Calculated properties

Experiment gives ScNbO4 (P2/c) a band gap of 4.8 eV (monoclinic wolframite-type, powder, UV-vis diffuse reflectance).
Task: estimate the HSE06 result for wolframite-type scandium orthoniobate [P2/c].
Answer: calculated band gap 5.14 eV

Q: What does LDA give for Ti2Ge [I4/mcm] (on the lattice of Hf2Ge)?
A: The calculated band gap is 0.00 eV.

Task: estimate the HSE06 result for TaVSi2P2 [P4mm] (on the lattice of TaVSi2As2).
Answer: calculated band gap 0.00 eV

Task: estimate the AM05 result for Hf2CoCu intermetallic [Fm-3m].
Answer: calculated band gap 0.00 eV

Experimentally, CuAlSe2 (phase not stated) has a band gap of 2.65 eV (110 K, direct, A transition, phase-shift-difference spectroscopy).
Task: estimate the HSE06 result for copper aluminum selenide (CuAlSe2) [P3m1].
Answer: calculated band gap 0.16 eV

Task: estimate the DD-r²SCANH result for Mg2Li2SbP [P4mm].
Answer: calculated band gap 1.69 eV

Q: What does HSE06+D3(BJ) give for Zr3S3Se2Te [Cm] ((001) plane strained biaxially by +1.5%)?
A: The calculated band gap is 0.74 eV.

Q: What does AM05 give for Sc3NiCu2 [Cmmm] (+1.5% biaxial strain in the (001) plane)?
A: The calculated band gap is 0.00 eV.

Task: estimate the PBEsol0 result for barium calcium bismuth fluoride (BaCaBiF) [P4/nmm].
Answer: calculated band gap 2.29 eV

Q: What does rev-vdW-DF2 give for YSc3Al4Sn4 intermetallic [Cm]?
A: The calculated band gap is 0.00 eV.

In the lab, unstrained AlSb (F-43m) shows a band gap of 1.6 eV (300 K).
Q: What does HSE06 give for wurtzite AlSb [P63mc] (-0.75% biaxial strain in the (0001) plane)?
A: The calculated band gap is 1.63 eV.

Task: estimate the PBEsol+D3 result for Rb2CaZnF6 [Fm-3m].
Answer: calculated band gap 5.46 eV

Q: What does HSE12s give for NbRu2In intermetallic [I4/mmm] (remark: doubtful)?
A: The calculated band gap is 0.29 eV.

Q: What does PBEsol give for SnZnPAs [I212121]?
A: The calculated band gap is 0.31 eV.

Task: estimate the PBEsol result for magnesium copper oxide (MgCuO2) [P4/mmm].
Answer: calculated band gap 0.00 eV

Task: estimate the HSEsol result for GaCsSe2-mC16 [C2/c] (at the lattice parameters of CsAlSe2).
Answer: calculated band gap 3.42 eV